Simulation summary

PET-MAD-S 1.6 (machine-learned potential) run on PtCuAl4 (space group Cmmm), at p = 3 GPa finished: volume per atom = 16 Å3/atom
DFT (PBE) run on InVO4 (space group I-4m2) finished: volume per atom = 13 Å3/atom [measured: InVO4 (Cmcm): volume 13.53 Å³/atom (diffraction)]
GFN1-xTB (tight binding) run on Si2CN4 (space group Aea2), biaxial ε_∥ = -1.2%, (001) plane finished: volume per atom = 14 Å3/atom
MACE-MPA-0 (machine-learned potential) run on MgCdZn2O4 (space group P3m1), +2.25% biaxial strain in the (0001) plane finished: volume per atom = 14 Å3/atom
DFT (PBEsol) run on KCuNbN2 (space group P-4m2), biaxial ε_∥ = -0.8%, (100) plane finished: volume per atom = 17 Å3/atom
DFT (PBE) run on high-temperature clinoenstatite (MgSiO3), biaxial ε_∥ = +1%, (010) plane finished: volume per atom = 11 Å3/atom [measured: unstrained MgSiO3 (Pbca): volume 10.39 Å³/atom (diffraction)]
rev-vdW-DF2 run on FeI2 (space group P-3m1), uniaxial strain ε = +1% along [11-20] finished: volume per atom = 30 Å3/atom
MACE-MPA-0 (machine-learned potential) run on Zn2STe (space group R3m) finished: volume per atom = 25 Å3/atom
PET-OMat-S (machine-learned potential) run on 10H-SiC (space group P3m1), uniaxial strain ε = -3.6% along [0001] finished: volume per atom = 10 Å3/atom [measured: unstrained SiC (P3m1): volume 10.34 Å³/atom (diffraction)]
DFT (PBE) run on Li2HN (space group R3m) finished: volume per atom = 8 Å3/atom
DFT (PBE) run on Mn8Ni6P7 (space group P-6) finished: volume per atom = 12 Å3/atom
SevenNet-l3i5 (machine-learned potential) run on Mn2FeCo (space group P4/mmm) (remark: doubtful: it relaxed to a cell whose proportions differ from the given one's by over 8%) finished: volume per atom = 11 Å3/atom
DFT (PBE) run on Li3VF6 (space group R-3) finished: volume per atom = 11 Å3/atom [measured: Li3VF6 (C2/c): volume 10.46 Å³/atom (diffraction)]
GFN1-xTB (tight binding) run on CoNi3Si8 (space group Cmmm), uniaxial strain ε = +2% along [001] finished: volume per atom = 15 Å3/atom
DFT (PBE) run on In7PAs6 (space group R3m) finished: volume per atom = 29 Å3/atom
DFT (PBEsol) run on Ni4Sn3Si (space group Pm), biaxial ε_∥ = -1.5%, (010) plane finished: volume per atom = 15 Å3/atom
PET-OMat-S+D3(BJ) (machine-learned potential) run on high tridymite (SiO2), biaxial ε_∥ = +1.2%, (0001) plane finished: volume per atom = 17 Å3/atom [measured: unstrained SiO2 (P63/mmc): volume 15.23 Å³/atom (diffraction)]
DFT (PBE) run on K2NaMnF6 (space group I4/mmm), biaxial ε_∥ = +2.4%, (001) plane finished: volume per atom = 16 Å3/atom
PET-MAD-S 1.6+D3(BJ) (machine-learned potential) run on CaF2 (space group P4/mmm) finished: volume per atom = 13 Å3/atom [measured: CaF2 (Fm-3m): volume 13.59 Å³/atom (diffraction)]
DFT (PBEsol) run on YAl3O6 (space group R3) finished: volume per atom = 10 Å3/atom
DFT (PBEsol) run on PtCu3Al8 (space group C222), biaxial ε_∥ = -3%, (100) plane finished: volume per atom = 14 Å3/atom
PBE+D3 run on Sb2STe2 (space group R3m), at p = 6 GPa finished: volume per atom = 27 Å3/atom
DFT (PBEsol) run on rock-salt CdTe, biaxial ε_∥ = -3%, (001) plane finished: volume per atom = 26 Å3/atom [measured: unstrained CdTe (F-43m): volume 34.01 Å³/atom (diffraction)]
DFT (PBEsol) run on Ti3Nb2Cr3N8 (space group Pm) finished: volume per atom = 9 Å3/atom